DFT results

Compound, Space group, System, observed, Method, Remark, Volume [Å³/atom]
Co3BSn, Pm-3m, -, -, r2SCAN, -, 11.2
InGa2AlAs4, P-42m, -, -, SOGGA11, -, 24.2
Ag2GaBSe4, I-4, -, -, SevenNet-0 (machine-learned potential), -, 22.5
orthorhombic Ba2In2O5, -, uniaxially strained by -2% along [010], unstrained Ba2In2O5 (Ima2): volume 16.97 Å³/atom (diffraction), PBEsol, -, 16.7
TaRhCoPt, Pmmm, -, -, r2SCAN, -, 14.1
YScAu2Si2, P3m1, -, -, MACE-MPA-0 (machine-learned potential), -, 19.0
WCu5, Amm2, ε_biax = -3% in the (100) plane, -, PBEsol, -, 11.9
Nb3ReS8, P-6m2, -, -, rev-vdW-DF2, -, 18.9
Sr4O2TeSe, Amm2, -, -, MACE-MPA-0 (machine-learned potential), -, 27.5
C2H4N2O2, P21/c, 6 GPa, "C2H4N2O2 (P21/c) at ambient pressure: volume 8.97 Å³/atom (100 K, diffraction)", rVV10, -, 7.4
SrCuSeF, P4/nmm, -, volume 18.25 Å³/atom (diffraction), r2SCAN, -, 18.2
LiYbMn2P2, P-3m1, -, -, PET-OMat-S (machine-learned potential), not the ground state, 13.8